DFT results

r2SCAN+U predicts that Cr1 Mo2 O6 V1 (space group R3, rhombohedral) has a rms displacement along one axis at 298 K (Cr) of 0.057 Å, a rms displacement along one axis at 298 K (V) of 0.060 Å, a rms displacement along one axis at 298 K (Mo) of 0.056 Å and a rms displacement along one axis at 298 K (O) of 0.070 Å. r2SCAN meta-GGA predicts that SrPd2In5 (space group Immm) has a plasma energy of 4.8 eV, a root mean square Fermi speed of 0.86 ×10⁶ m/s, a states of both spins at Fermi level of 0.28 per eV per atom, an electron phonon coupling lambda of 0.31, a transport electron phonon coupling of 0.30 and a phonon energy below which half of the transport coupling lies of 9.5 meV. HSE06+SOC gives holes in Ag2 As2 Hf1 O6 (space group C2/m, monoclinic) a Seebeck coefficient at 300 K (doping 1e+18 per cm³) of 492 μV/K, a Seebeck coefficient at 300 K (doping 1e+19 per cm³) of 297 μV/K, a Seebeck coefficient at 300 K (doping 1e+20 per cm³) of 124 μV/K and a Seebeck coefficient at 300 K (doping 1e+21 per cm³) of 37 μV/K. r2SCAN meta-GGA gives O8 Ta3 (space group Pmma, orthorhombic) (remark: has imaginary modes; may be too low, without LO-TO splitting) a highest phonon frequency of 979 cm-1. r2SCAN meta-GGA gives Mn1 N3 Sr2 (space group Cmce, orthorhombic) (temp. 300 K) a median free path (heat carriers) of 31 nm, a median speed (heat carriers) of 2.9 km/s and a median lifetime (heat carriers) of 8.2 ps. r2SCAN meta-GGA gives Cs1 Mo2 O8 Pr1 (space group Pccm, orthorhombic) an electronic permittivity of 3.37, an ionic permittivity of 6.17, a refractive index of 1.84, a birefringence of 0.065, a reflectance below the gap of 0.087 and an electronic polarisability of 21.8 Å³ per formula unit. r2SCAN meta-GGA predicts that O9 Sr3 Ta2 Zn1 (space group P-3m1, trigonal) (remark: has imaginary modes) has a most imaginary phonon frequency of -142 cm-1 and a highest phonon frequency of 885 cm-1. r2SCAN meta-GGA gives Al9 Rh2 (space group P21/c, monoclinic) (temp. 600 K) a frequency below which heat is carried (50%) of 53 cm-1 and a frequency below which heat is carried (90%) of 151 cm-1. r2SCAN and r2SCAN+rVV10 gives F6 Ge2 Zn1 (space group C2/c, monoclinic) a static dielectric constant of 6. r2SCAN+U gives HoMnO3 (space group Pnma) (at 600 K) a cubic forces at classical thermal displacements percent of harmonic of 21, a four phonon percent of heat carrying phonons scattering of 14 and a tunnelling percent of conductivity of 22. HSE06+SOC gives As4 Be1 Cd1 Ge2 (space group I-4, tetragonal) a undoped conductivity over relaxation time (600 K) of 0.00050 ×10¹⁸ per Ω m s and a undoped conductivity over relaxation time (900 K) of 0.020 ×10¹⁸ per Ω m s. PBEsol+U gives Ni2 O6 Sb1 Sc1 (space group R3, rhombohedral) a highest polar longitudinal frequency of 697 cm-1. r2SCAN+U gives Ca1 O8 Ti4 (space group P-1, triclinic) (remark: without LO-TO splitting) a highest zone-center phonon frequency of 676 cm⁻¹. r2SCAN meta-GGA gives Li2ZnGeO4 (space group Pc) a vibrational free energy (50 K) of 74 meV/atom, a vibrational free energy (100 K) of 73 meV/atom, a vibrational free energy (200 K) of 66 meV/atom, a vibrational free energy (298 K) of 53 meV/atom, a vibrational free energy (600 K) of -24 meV/atom and a vibrational free energy (1000 K) of -180 meV/atom. r2SCAN meta-GGA gives B1 Ba1 Bi1 O4 (space group Pnma, orthorhombic) an energy above hull of 0.0 meV/atom, a cohesive energy of 5.52 eV/atom, a density of 6.46 g/cm³ and a formation energy with spin-orbit coupling of -2.347 eV/atom. r2SCAN and r2SCAN+rVV10 gives hexagonal K3Bi (space group P63/mmc, hexagonal) a static dielectric constant of 12. r2SCAN meta-GGA gives Mg2 O1 S1 (space group Pmmn, orthorhombic) a band edge's slope at 300 K (conduction edge at a fixed lattice) of -0.21 meV/K, a band edge's zero point shift (conduction edge at a fixed lattice) of -124 meV and a band edge's shift at 300 K (conduction edge at a fixed lattice) of -157 meV. r2SCAN+rVV10 gives P4 Sr3 (space group Fdd2, orthorhombic) (temp. 600 K) a frequency below which heat is carried in 100 nm grains (50%) of 49 cm-1 and a frequency below which heat is carried in 100 nm grains (90%) of 107 cm-1. r2SCAN meta-GGA gives Ge1 Li1 O5 Ta1 (space group P21/c, monoclinic) a rms displacement along one axis at 298 K (Li) of 0.129 Å, a rms displacement along one axis at 298 K (Ge) of 0.069 Å, a rms displacement along one axis at 298 K (Ta) of 0.063 Å and a rms displacement along one axis at 298 K (O) of 0.092 Å. r2SCAN meta-GGA predicts that Al1 N1 Zr3 (space group Cmcm, orthorhombic) has a phonon energy below which half of the resistivity at 77 K lies of 18 meV. HSE06 hybrid DFT gives the Ga 2p3/2 core level of Al1 Ca1 Ga3 (space group I4mm, tetragonal) a binding energy from the Fermi level of 1113.70 eV. r2SCAN+rVV10 predicts that Ge1 Sb2 Te4 (space group R3m, rhombohedral) (remark: without LO-TO splitting) has a highest zone-center phonon frequency of 186 cm⁻¹. Experimentally, Ge1 Sb2 Te4 (alloy, R-3m) has a highest zone-centre phonon of 172.5 cm⁻¹ (film, Raman scattering at 633 nm). r2SCAN meta-GGA gives Cu2 Se4 Si1 Zn1 (space group I-4, tetragonal) a highest polar longitudinal frequency of 405 cm-1. r2SCAN meta-GGA gives Ba2Si (space group Pnma) (remark: without LO-TO splitting) a highest zone-center phonon frequency of 215 cm⁻¹. r2SCAN+U gives Cu2InCrO4 (space group P-3m1) (at 600 K) a frequency below which heat is carried in 100 nm grains (50%) of 106 cm-1 and a frequency below which heat is carried in 100 nm grains (90%) of 248 cm-1. r2SCAN+SOC gives electrons in AgGaTe2 (space group P-4m2) (remark: The undoped crystal's own electrons and holes change the coefficient by 10 μV/K or more up to 10¹⁸ per cm³ at 300 K, up to 10¹⁹ at 600 K and up to 10¹⁹ at 900 K, and the second set's often at heavier doping and lower temperature too. Those values hang on the gap, and on giving electrons and holes the same relaxation time. r2SCAN usually makes a gap too narrow. HSE06 gives these bands a gap of 0.31 eV) a highest power factor over relaxation time (300 K) of 4.1 ×10¹⁰ W/(m K² s), a highest power factor over relaxation time (600 K) of 14 ×10¹⁰ W/(m K² s) and a highest power factor over relaxation time (900 K) of 32 ×10¹⁰ W/(m K² s). r2SCAN+SOC gives tetragonal Cu2CdGeSe4 (remark: The undoped crystal's own electrons and holes change the coefficient by 10 μV/K or more up to 10¹⁹ per cm³ at 300 K, up to 10¹⁹ at 600 K and up to 10²⁰ at 900 K, and the second set's often at heavier doping and lower temperature too. Those values, of which some even have their sign reversed, hang on the gap, and on giving electrons and holes the same relaxation time. r2SCAN usually makes a gap too narrow. HSE06 gives these bands a gap of 0.82 eV) a undoped conductivity over relaxation time (a, 300 K) of 0.12 ×10¹⁸ per Ω m s, a undoped conductivity over relaxation time (a, 600 K) of 0.76 ×10¹⁸ per Ω m s, a undoped conductivity over relaxation time (a, 900 K) of 1.9 ×10¹⁸ per Ω m s, a undoped conductivity over relaxation time (c, 300 K) of 0.15 ×10¹⁸ per Ω m s, a undoped conductivity over relaxation time (c, 600 K) of 0.93 ×10¹⁸ per Ω m s and a undoped conductivity over relaxation time (c, 900 K) of 2.2 ×10¹⁸ per Ω m s. HSE06+SOC gives UN2 (space group Fm-3m) a undoped Seebeck coefficient with scattering by density of states (900 K) of 86 μV/K. r2SCAN+rVV10 gives MnMoSe4 (space group P-6m2) (at 600 K) a lattice thermal conductivity (a) of 20 W/(m K), a lattice thermal conductivity (b) of 20 W/(m K) and a lattice thermal conductivity (c) of 1.1 W/(m K). r2SCAN meta-GGA predicts that Cu1 O4 Sn1 Zn1 (space group Imma, orthorhombic) (temp. 300 K) has a median free path (heat carriers) of 130 nm, a median speed (heat carriers) of 3.0 km/s and a median lifetime (heat carriers) of 34 ps. r2SCAN+rVV10 gives Ca1 Sr4 Te5 (space group I4/mmm, tetragonal) (temp. 300 K) a frequency below which heat is carried in 100 nm grains (50%) of 66 cm-1 and a frequency below which heat is carried in 100 nm grains (90%) of 98 cm-1. r2SCAN meta-GGA gives Ba1 Ga1 N1 O1 (space group Pca21, orthorhombic) an elastic constant (C11) of 170 GPa, an elastic constant (C12) of 47.1 GPa, an elastic constant (C13) of 77.0 GPa, an elastic constant (C22) of 151 GPa, an elastic constant (C23) of 38.9 GPa and an elastic constant (C33) of 225 GPa.